Calculated properties

Task: estimate the r2SCAN result for SrSeO4 in I41/a, #88 (-2.25% biaxial strain parallel to (001)).
Answer: energy relative to the unstrained cell 7.053 meV/atom and mean in-plane stress, positive in tension -3.738 GPa

Task: estimate the PBEsol result for Ag2SrBaS2Se in Cm, #8 (at p = 2 GPa).
Answer: lowest optical phonon at the zone centre (negative if imaginary) 58.83 cm⁻¹

Task: estimate the r2SCAN result for Ni2Nb in Immm, #71.
Answer: density of states within about 0.2 eV of the Fermi level 0.692 states/eV per atom and mean Fermi velocity 3.760 10⁵ m/s

Task: estimate the r2SCAN+D4 result for Ga3InAs4 in Pmm2, #25 (-1% biaxial strain parallel to (010)).
Answer: energy relative to the unstrained cell 2.237 meV/atom and mean in-plane stress, positive in tension -1.520 GPa

Q: What does HSE06 give for Sn2Si7Ge in Cm, #8?
A: The volume is 22.9 Å³ per atom.

Task: estimate the r2SCAN result for FeZr3O in Pm-3m, #221 (keeping the Zr3TiO lattice) (remark: without LO-TO splitting).
Answer: top optical phonon 489 cm⁻¹

Task: estimate the LDA result for Zr2TiSe3H3I3 in Cm.
Answer: hole mass (harmonic mean over directions) 0.945 m_e

Q: What does rVV10 give for LaFBr2 in P63/mmc, #194 (under uniaxial strain of +0.75% in the [11-20] direction)?
A: The lowest optical phonon at the zone centre (negative if imaginary) is 20.87 cm⁻¹.

Task: estimate the PBEsol result for wurtzite AlAs in P63mc.
Answer: calculated smallest direct gap 1.715 eV
When AlAs (zincblende, F-43m) is measured, the smallest direct gap is 3.03 eV (300 K, excitonic gap, high impurity content, photoluminescence).

Task: estimate the r2SCAN+rVV10 result for PdCo8 in I4/mmm (+3% biaxial strain in the (001) plane).
Answer: volume 11.4 Å³ per atom

Q: What does r2SCAN give for open-framework Si (Si24) in Cmcm, #63 (-1% biaxial strain parallel to (010)) (remark: without LO-TO splitting)?
A: The top optical phonon is 545 cm⁻¹.
In experiments on unstrained Si (diamond cubic, Fd-3m), the highest zone-centre phonon is 520.4 cm⁻¹ (Raman spectroscopy).

Q: What does r2SCAN give for Zn3CdS4 in R3m, #160 (at p = 3 GPa)?
A: The calculated band gap is 2.19 eV.
When Cd0.25Zn0.75S (alloy, P63mc) is measured, the band gap is 3.2 eV (film, optical absorption).

Task: estimate the SCAN+rVV10 result for Be3HgS2Se2 in Pmm2, #25.
Answer: volume 18.1 Å³ per atom

Q: What does MACE-MPA-0 (machine-learned potential) give for GaRhV2 in P4/mmm, #123?
A: The lowest optical phonon at the zone centre (negative if imaginary) is 110.3 cm⁻¹.

Q: What does HSE06 give for MoSbF6 in R-3 (remark: doubtful: it relaxed to a cell whose proportions differ from the given one's by over 8%)?
A: The calculated band gap is 3.61 eV.

Q: What does optB88-vdW give for CaAsPN4 in Cc (remark: doubtful: it includes the strain energy of another functional's geometry)?
A: The energy of mixing from CaP2N4 and CaAs2N4 in the Cc structure is 13.85 meV/atom.

Task: estimate the r2SCAN result for BeHgCd2S4 in R3m.
Answer: mean electron mass 0.16 electron masses

Task: estimate the r2SCAN+D3(BJ) result for Y3LaO4Br2I2 in I4mm, #107.
Answer: energy of formation -3.27 eV per atom

Q: What does OFR2 give for Sn2CuAu2Ni in Immm, #71 (under uniaxial strain of +2.25% in the [001] direction)?
A: The density of states within about 0.2 eV of the Fermi level is 0.430 states/eV per atom.

Q: What does PBEsol give for Hg2ZnSSe2 in Cmc21, #36?
A: The energy of formation is -0.37 eV per atom.

Task: estimate the r2SCAN result for GaMg3N3 in P4/mmm, #123.
Answer: density of states within about 0.2 eV of the Fermi level 0.263 states/eV per atom

Q: What does PET-MAD-S 1.6 (machine-learned potential) give for AlCu2BSe4 in I-4, #82?
A: The lowest optical phonon at the zone centre (negative if imaginary) is 68.68 cm⁻¹.

Q: What does r2SCAN give for CaAuNiGe2 in I-4m2?
A: The lowest optical phonon at the zone centre (negative if imaginary) is 24.90 cm⁻¹.

Q: What does PBEsol give for TiMo2Si3 in Amm2, #38 (under uniaxial strain of -0.75% in the [010] direction) (remark: without LO-TO splitting)?
A: The top optical phonon is 396 cm⁻¹.